WNa$_3$O$_4$I [P6$_3$mc] by r2SCAN → density 3.76 g/cm³, energy above competing phases 31 meV/atom, cohesive energy 4.76 eV/atom
CuPbOBr [P4/nmm] by HSE06+D3 → theoretical band gap 1.9 eV
6-nm-thick Ca-doped Ga$_{18}$In$_{18}$N$_{36}$ by VASP (HSE06 on PBE+U geometries) → level above the valence edge 0.5262 eV, barrier to electron capture 0.221 eV, log10 of the SRH lifetime -6.94 s, log10 of the internal quantum efficiency at 10 A/cm² 1.71 %
thorium vanadium nitride (Th$_2$VN$_3$) [Immm], (011) surface plane by r2SCAN → surface energy 1.9 J/m²
La$_3$KP$_2$Te$_2$ [R$\bar{3}$m] by r2SCAN+rVV10 → magnetic moment 0.0 μB per atom
Cu3Au-type Ir$_3$Sc by r2SCAN → density 17.16 g/cm³, energy above competing phases 6 meV/atom, cohesive energy 7.01 eV/atom, states at Fermi level 1.07 per eV per atom
ScMg2 [P4/nmm] by r2SCAN → volume 23 Å³ per atom
silicon grown at 1200 °C under a hydrogen partial pressure of 10^−3 bar with gallium and tin concentrations of 10^17.5 and 10^20 cm⁻³ respectively by VASP (PBEsol with hybrid band edges) → log10 of the holes per cm³ 17.44, acceptor level 0.0431 eV
Ca-Tb-Al compound CaTbAl$_4$ [P$\bar{3}$m1] by BEEF-vdW → volume 21 Å³ per atom
Mg-Pt-In compound MgPtIn [F$\bar{4}$3m] by r2SCAN → magnetic moment 0.0 μB per atom
GdNiAl4Ge2 [R-3m] by r2SCAN → volume 19 Å³ per atom
Rh$_2$LuB$_2$C [I4/mmm] by r2SCAN → formation energy -0.6 eV per atom
SiO$_2$ with the STF topology at 360 K and 8 bar, adsorptive: pure Cl$_2$ by our DFT code (PBE-D4) → heat of adsorption 37.0 kJ/mol, barrier through the crystal 2.62 RT, log10 of the Henry constant in mmol/(g bar) 1.73
Cu$_2$HgI$_4$ (cuprous mercuric iodide) [P$\bar{4}$2m] by HSE06+D3 → theoretical band gap 1.6 eV; vs expt.: Cu2HgI4 (I-42m): band gap = 1.96 eV (film, optical measurement)
MgNbN2 [R-3m] by r2SCAN → volume 10 Å³ per atom
cesium thorium arsenide (CsTh$_4$As$_5$) [R$\bar{3}$m], (0001) surface plane by PBE → work function 1.1 eV
sodium aluminum carbide (NaAlC) [P4/nmm] by r2SCAN → volume 13 Å³ per atom
rocksalt lead(II) telluride, (100) surface plane by r2SCAN → surface energy 0.2 J/m²
inverse perovskite PbBa$_3$N, (110) surface plane by r2SCAN+rVV10 → work function 2.0 eV
(Me2N)2SiHMe (T = 100 °C) by B3LYP-D3(BJ) → reaction energy on oxide -0.80 eV
L-SbOF [Pnma] by r2SCAN → magnetic moment 0.0 μB per atom
lanthanum copper phosphide (LaCu$_2$P$_2$) [I4/mmm] by r2SCAN → magnetic moment 0.0 μB per atom
calcium thulium sulfide (CaTm$_2$S$_4$) [Imma] by r2SCAN → volume 24 Å³ per atom
PbSe (lead(II) selenide) [Cmcm] by r2SCAN+rVV10 → exfoliation energy 28.9 meV/Å², exfoliation energy without the dispersion term 12.4 meV/Å²